Computed values

- C15 Co₂Ta (Fd3̄m): r²SCAN0 V/N 13.7 Å^3/atom [lab value: volume = 12.59 Å³/atom (diffraction)]
- Tl₂TeBr₆ (P4/mnc): BEEF-vdW E_f -0.68 eV/atom
- brannerite-type V₂MgO₆: r²SCAN+D3 E_f -2.67 eV/atom [lab value: formation enthalpy = -2208.3 kJ/mol (298 K)]
- Bi2ZnB2O7 (Pba2): revTPSS C33 168 GPa, C44 54.3 GPa, C66 43.7 GPa
- Pd2ZrGa (Fm-3m): vdW-DF-cx V/N 16.3 Å^3/atom
- SnCs₂I₆ double perovskite: r²SCAN+D3 lattice constant a 11.679 angstrom [lab value: a = 11.653 Å (powder, diffraction)]
- Nb₂CAs MAX phase (P6₃/mmc): r²SCANh E_f -0.79 eV/atom
- full-Heusler TiRu₂Si: BEEF-vdW E_f -0.88 eV/atom
- SnPtHf (F4̄3m): revPBE+D3 V/N 20.9 Å^3/atom [lab value: volume = 20.94 Å³/atom (diffraction)]
- FeV2O4 (Fd-3m): r²SCANh calculated energy band gap 1.27 eV
- AlLiSi₂O₆ (C2/c): LAK V/N 9.8 Å^3/atom [lab value: volume = 9.76 Å³/atom (298 K, diffraction)]
- NaCl-type TmTe, 4f in valence: LDA+U lattice constant a 6.184 angstrom [lab value: a = 6.366 Å (X-ray diffraction)]
- K₂CeP₂O₈ (I4₁/amd): GGA-PBEsol lattice constant a 6.842 angstrom, c lattice constant 17.758 angstrom [lab value: a = 7.032, c = 16.68 Å (diffraction)]
- kamiokite (Mo₃Fe₂O₈): r²SCANh spin magnetic moment μS on the iron atom 3.46 μ_B, spin magnetic moment μS on the molybdenum atom 0.00 μ_B [lab value: ordered moment = 4.61 μB (hexagonal polar, for Fe, 1.7 K, neutron powder diffraction)]
- InI (Cmcm): RPBE (remark: it relaxed far from the starting structure) E_f -0.52 eV/atom [lab value: formation enthalpy = -0.6027 eV/atom (298 K)]
- Hg₆Cs₂S₇ (P4₂nm), geometry from r2SCAN plus rVV10 nonlocal correlation: B3LYP calculated direct band gap 1.82 eV [lab value: band gap = 1.63 eV (single crystal, direct, undoped)]